La4BiSb2Te [#2] was studied in PET-OMat-S (machine-learned potential), where its volume equals 35.3 Å³ per atom.
Within HSE, Ba2PdS [#74] is found to have a volume of 33.8 Å³ per atom.
Within GGA-PBEsol, V2Co3Ni [C2] is found to have a volume of 10.9 Å³ per atom.
Within optB88-vdW, Nb2Zr2B3 [#12] is found to have a volume of 15.0 Å³ per atom.
HgZn3S3Se [#8] was studied in MACE-MPA-0+D3(BJ) (machine-learned potential), where its volume equals 21.6 Å³ per atom.
WSiO4 [#119] was studied in GGA-PBEsol, where its volume equals 10.7 Å³ per atom.
BaAg2Sn2 [#69] was studied in r²SCAN, where its volume equals 27.0 Å³ per atom. Measurements on BaAg2Sn2 (I4/mmm) find a volume of 26.26 Å³/atom (diffraction).
AgCdHgBSe4 [#82] was studied in r2SCANh, where its volume equals 23.9 Å³ per atom.
Within SevenNet-l3i5 (machine-learned potential), Ni2PtAgCu4 [#25] is found to have a volume of 12.8 Å³ per atom.
LaHfAu2Ga2 [#187] was studied in r²SCAN, where its volume equals 20.9 Å³ per atom.
Within GGA-PBEsol, Cr4Al5 [#139] is found to have a volume of 13.3 Å³ per atom.
Within EAM (force field), CoAg3Cu2 [#12] is found to have a volume of 14.7 Å³ per atom.
Within PET-MAD-S 1.6 (machine-learned potential), Sc3AsSe [P21/m] is found to have a volume of 21.8 Å³ per atom.
Within PET-MAD-S 1.6 (machine-learned potential), CsRbBi2S4 [#5] is found to have a volume of 36.2 Å³ per atom.
In3GaAl2AsSb5 [P1] was studied in HSE, where its volume equals 30.7 Å³ per atom.
cotunnite-type ZrO2 [#62] was studied in r²SCAN, where its volume equals 10.1 Å³ per atom. As measured, ZrO2 (P21/c) has a volume of 11.72 Å³/atom (diffraction).
CdZn2SeTe2 [#119] was studied in r²SCAN, where its volume equals 28.6 Å³ per atom.
Ba3Mg2As4 [C2/m] was studied in GGA-PBEsol, where its volume equals 28.7 Å³ per atom.
Li4SiGeS6 [#8] was studied in r²SCAN, where its volume equals 19.6 Å³ per atom.
Mg2Pd2Ag3Au9 [C2] was studied in r²SCAN, where its volume equals 17.0 Å³ per atom.
Within MACE-MPA-0 (machine-learned potential), MnSn4Se5 [#79] is found to have a volume of 26.3 Å³ per atom.
YNbSn [#129] was studied in r²SCAN, where its volume equals 24.0 Å³ per atom.
Within GGA-PBEsol, MgSc3In [Cmcm] is found to have a volume of 22.3 Å³ per atom.
Within r²SCAN, Sr2CuSO2 [#71] is found to have a volume of 18.0 Å³ per atom.
Within MACE-MPA-0+D3(BJ) (machine-learned potential), α-UO3 [#164] is found to have a volume of 13.1 Å³ per atom. Experiment gives UO3 (Pm-3m) a volume of 17.82 Å³/atom (diffraction).
Within HSE, LuAlH4F2 [#139] is found to have a volume of 14.0 Å³ per atom.
Within PET-MAD-S 1.6 (machine-learned potential), InAl4As2Sb3 [Cm] is found to have a volume of 27.8 Å³ per atom.
Mn3Co [#225] was studied in GGA-PBEsol (remark: doubtful), where its volume equals 11.0 Å³ per atom.
Within GGA-PBEsol, K2PtCl6-type K2TiCl6 is found to have a volume of 25.6 Å³ per atom. In experiments on K2TiCl6 (Fm-3m), the volume is 26.08 Å³/atom (diffraction).
Within MACE-MPA-0 (machine-learned potential), NaSiGe5 [#36] (remark: doubtful: it relaxed to a cell whose proportions differ from the given one's by over 8%) is found to have a volume of 21.9 Å³ per atom.
rock-salt LaN was studied in MACE-MPA-0 (machine-learned potential), where its volume equals 18.6 Å³ per atom. In the lab, it shows a volume of 18.30 Å³/atom (diffraction).
Within BEEF-vdW, FrCdP [#129] is found to have a volume of 33.6 Å³ per atom.